[PET-OMat-S (machine-learned potential)] magnesium cyanamide [Pnma, No. 62]: volume = 10.9 Å3/atom
[DFT (PBEsol)] ZrPd [Cmcm]: volume = 18.5 Å3/atom
[AM05+U] Zn5S2SeTe2 [I-4m2]: volume = 22.9 Å3/atom
[OFR2] LaCu2InO4 [P-3m1, No. 164], +1.5% biaxial strain in the (0001) plane: volume = 16.2 Å3/atom
[DFT (PBEsol)] Sc2TeS [R-3m]: volume = 20.5 Å3/atom
[DFT (r2SCAN)] GaIn3PAs3 [Cm, No. 8]: volume = 26.3 Å3/atom
[DFT (r2SCAN)] WZrC2 [R-3m, No. 166]: volume = 11.5 Å3/atom
[r2SCAN+D3(BJ)-ATM] Cs2BrClF4 [P2/m]: volume = 26.5 Å3/atom
[HISS] W2Ni [I4/mcm, No. 140]: volume = 13.8 Å3/atom
[PET-OMat-S (machine-learned potential)] B3P2Sb [Imm2, No. 44], +3.6% uniaxial strain along [100]: volume = 14.0 Å3/atom
[hybrid DFT (HSE06)] diiron silicide [P-3m1, No. 164] (remark: doubtful: the cells may be in different spin or electronic states, so their differences needn't come from the stated change): volume = 11.8 Å3/atom
[DFT (PBEsol)] Ta3MoAs4 [C2, No. 5]: volume = 16.7 Å3/atom
[r2SCAN-L] rock-salt scandium arsenide [Fm-3m, No. 225]: volume = 20.5 Å3/atom; vs experimental value: volume = 20.39 Å³/atom (diffraction)
[rVV10] WSTe [C2/m, No. 12]: volume = 22.6 Å3/atom
[DFT (LDA)] MgHfN2 [R-3m, No. 166]: volume = 10.9 Å3/atom
[PET-OMAD-S (machine-learned potential)] Cd3Hg2ZnS6 [P3m1, No. 156]: volume = 24.0 Å3/atom
[r2SCAN+rVV10] BP [P-6m2]: volume = 16.4 Å3/atom; vs experimental value: BP (F-43m): volume = 11.77 Å³/atom (diffraction)
[WC] W3MoAl2C2 [P3m1]: volume = 13.1 Å3/atom
[DFT (PBEsol)] HfAuAg2 [I4/mmm, No. 139]: volume = 17.5 Å3/atom
[SevenNet-0 (machine-learned potential)] Ti4NbCo5 [P4/mmm]: volume = 13.5 Å3/atom
[PBEsol+D3(BJ)] RbMgAgTe2 [I-4m2, No. 119]: volume = 28.6 Å3/atom
[BEEF-vdW] Mg3TaIr4 [P4/mmm]: volume = 15.5 Å3/atom
[MACE-MPA-0 (machine-learned potential)] LuPd [P21/m, No. 11]: volume = 21.5 Å3/atom; vs experimental value: LuPd (Pm-3m): volume = 20.04 Å³/atom (diffraction)
[hybrid DFT (HSE06)] Pb5S4Te [R-3m, No. 166], +2% biaxial strain in the (11-20) plane: volume = 28.7 Å3/atom
[WC] RbKBaSrI6 [R3, No. 146]: volume = 50.1 Å3/atom
[PET-OMAD-S (machine-learned potential)] Al2AsSb [R-3m, No. 166]: volume = 20.4 Å3/atom
[r2SCAN+D3(BJ)] LiSe3S5 [P1, No. 1] (remark: doubtful: this method may have relaxed the cell to another structure than the given one): volume = 22.8 Å3/atom
[vdW-DF3-opt1] Sn2PbSi5 [P-42m], -1.5% uniaxial strain along [001]: volume = 25.7 Å3/atom
[vdW-DF-C09] CsAgO2 [Pmmm, No. 47] (remark: doubtful: it relaxed to a cell whose proportions differ from the given one's by over 8%): volume = 18.4 Å3/atom
[rigid-ion Morse (force field)] MgZnO2 [P-3m1], at 5 GPa: volume = 9.0 Å3/atom
[MS-PBEl] Ra2SrCaBr8 [C2/m, No. 12]: volume = 38.0 Å3/atom
[DFT (LDA)] MgAuIn [F-43m, No. 216]: volume = 21.4 Å3/atom